Calculated properties

- orthorhombic CuPAsI [Pmm2]: HSEsol calculated band gap 0.00 eV
- monoclinic Si2GeO6 [C2], +0.75% biaxial strain in the (001) plane: PBE calculated band gap 4.53 eV
- hexagonal calcium hydride bromide [P63/mmc], on the lattice of CaHI: PBE0@PBE calculated band gap 5.06 eV
- orthorhombic ordered GaP0.5As0.5 [Pmn21], -1% biaxial strain in the (001) plane: LDA+SOC calculated band gap 0.91 eV; vs expt.: unstrained GaP0.5As0.5 (alloy, F-43m): band gap = 2.0 eV (300 K)